{"formula": "TiZrWN3", "sg": "No. 174", "xc": "MACE-MPA-0 (machine-learned potential)", "bulk modulus [GPa]": 303}
{"formula": "ordered Hg0.2Mg0.8S0.2Se0.8", "sg": "No. 160", "xc": "PET-OMAD-S (machine-learned potential)", "bulk modulus [GPa]": 48}
{"formula": "sylvanite (AuAgTe4)", "xc": "GGA-PBEsol", "bulk modulus [GPa]": 37, "experiment": "bulk modulus 41.1 GPa (low-pressure monoclinic P2/c, single crystal, 300 K, high-pressure XRD)"}
{"formula": "VPd6In", "sg": "No. 123", "xc": "PET-OMat-S (machine-learned potential)", "bulk modulus [GPa]": 157}
{"formula": "MgNiCuSn", "sg": "No. 216", "xc": "GGA-PBEsol", "bulk modulus [GPa]": 112}
{"formula": "Ba2Sr2Cu", "sg": "No. 123", "xc": "PET-OMat-S (machine-learned potential)", "bulk modulus [GPa]": 13}
{"formula": "TiMoC", "sg": "Cm", "xc": "GGA-PBEsol", "bulk modulus [GPa]": 255}
{"formula": "ScPt2In", "sg": "No. 119", "xc": "MACE-MPA-0 (machine-learned potential)", "bulk modulus [GPa]": 137}
{"formula": "yttrium orthoniobate", "sg": "No. 36", "xc": "GGA-PBEsol", "bulk modulus [GPa]": 105}
{"formula": "NbWB", "sg": "Cmcm", "xc": "PET-MAD-S 1.6 (machine-learned potential)", "bulk modulus [GPa]": 241}
{"formula": "ScIrCu6", "sg": "Fm-3m", "xc": "PET-MAD-S 1.6 (machine-learned potential)", "bulk modulus [GPa]": 143}
{"formula": "silver tetrachlorogallate", "sg": "No. 82", "xc": "GGA-PBEsol", "bulk modulus [GPa]": 6}
{"formula": "FeCo2Al4", "sg": "No. 139", "xc": "r²SCAN", "remark": "doubtful", "bulk modulus [GPa]": 132}
{"formula": "ordered WTe0.25Se1.75", "sg": "No. 8", "xc": "rVV10", "bulk modulus [GPa]": 49}
{"formula": "ordered Mg2PdSn0.5Ge0.5", "sg": "No. 187", "xc": "GGA-PBEsol", "bulk modulus [GPa]": 81}
{"formula": "Ni2InAuSn2", "sg": "No. 115", "xc": "GGA-PBEsol", "bulk modulus [GPa]": 111}
{"formula": "Cs2SnCl2I2", "sg": "No. 139", "xc": "PET-OMAD-S+D3(BJ) (machine-learned potential)", "bulk modulus [GPa]": 18}
{"formula": "BaPtGa3", "sg": "No. 107", "xc": "SevenNet-l3i5 (machine-learned potential)", "bulk modulus [GPa]": 56}
{"formula": "YLuAl2O6", "sg": "No. 148", "xc": "GGA-PBEsol", "bulk modulus [GPa]": 158}
{"formula": "LaLu3N2Se2F2", "sg": "Cm", "xc": "GGA-PBEsol", "bulk modulus [GPa]": 72}
{"formula": "Hg2Zn4SeTe5", "sg": "No. 156", "xc": "MACE-MPA-0 (machine-learned potential)", "bulk modulus [GPa]": 43}
{"formula": "CaLa2CuAl3Ge2", "sg": "No. 38", "xc": "PET-OMat-S (machine-learned potential)", "bulk modulus [GPa]": 64}
{"formula": "Cs4I3F", "sg": "No. 221", "xc": "GGA-PBEsol", "bulk modulus [GPa]": 11}
{"formula": "Ba2Mg2P2O", "sg": "No. 139", "xc": "GAM", "bulk modulus [GPa]": 35}
{"formula": "ordered In0.4Ga0.4Al0.2As0.4Sb0.6", "sg": "No. 8", "xc": "MACE-MPA-0+D3(BJ) (machine-learned potential)", "bulk modulus [GPa]": 54}
{"formula": "Ni2CuAl5", "sg": "Pm", "xc": "GGA-PBEsol", "bulk modulus [GPa]": 126}
{"formula": "Ti3Rh5", "sg": "No. 123", "xc": "GGA-PBEsol", "bulk modulus [GPa]": 213}
{"formula": "PbSn4Te5", "sg": "No. 166", "xc": "PET-OMat-S (machine-learned potential)", "bulk modulus [GPa]": 40}
{"formula": "Ba3CaSbTe2Cl", "sg": "No. 71", "xc": "GGA-PBEsol", "bulk modulus [GPa]": 31}
{"formula": "BaBiSe3", "sg": "No. 12", "xc": "GGA-PBEsol", "bulk modulus [GPa]": 29}
{"formula": "ZnSnSe", "sg": "No. 156", "xc": "LDA", "bulk modulus [GPa]": 63}
{"formula": "Ba3OS2", "sg": "No. 164", "xc": "GGA-PBEsol", "bulk modulus [GPa]": 53}